| Formula | Space group | Method | Result | observed |
|---|---|---|---|---|
| triclinic AsS2BrF6 | P1 | r²SCAN+D4 | formation enthalpy -1.59 eV per atom | - |
| rhombohedral double perovskite Ba2BiTaO6 | - | an optimally tuned hybrid with spin-orbit coupling | calculated electronic band gap 3.36 eV | Ba2BiTaO6 (R-3): band gap 3.2 eV (film, 40 nm, optical absorption) |